Simulation summary

- A15 V3Sb (Pm-3n, #223): r²SCAN V/N 14.8 Å³/atom [observed: volume = 14.71 Å³/atom (diffraction)]
- Li2CoMn3O8 (R3m, #160): r²SCAN ΔEf -2.02 eV/atom
- nickel(III) fluoride (C2/c, #15): r2SCAN+U crystallographic density Dx 4.50 g/cm3, electronic density of states at the Fermi level N(EF) 0.034 per eV per atom
- Ti2NiSi2 (P4/mbm): r²SCAN ΔEf -0.76 eV/atom
- silver orthothiophosphate (Pmn21, #31): HSE calculated minimum direct energy gap 2.34 eV [observed: band gap = 2.43 eV (powder, diffuse reflectance)]
- CsTl2HgCl5 (I4/mcm): GGA-PBE total magnetic moment per atom 0.00 μB/atom
- Bi5Br7 (Cm, #8): vdW-DF-cx V/N 34.7 Å³/atom
- MgBe2TeO6 (R-3, #148): r²SCAN calculated minimum direct energy gap 4.17 eV
- Rb5I3BrCl (Imm2, #44): HSE calculated minimum direct energy gap 4.87 eV
- caesium dicyanamide (R3, #146): r²SCAN shear modulus 31 GPa, tensile modulus 77 GPa
- CsTlHgF6 (P312, #149): r2SCAN+rVV10 crystallographic density Dx 5.58 g/cm3, signed distance to the hull of all other phases (positive above) 69 meV per atom, cohesion energy 3.14 eV/atom
- Sb(NH3)Cl5 (Cm, #8): r2SCAN+D4 crystallographic density Dx 2.32 g/cm3, signed distance to the hull of all other phases (positive above) 166 meV per atom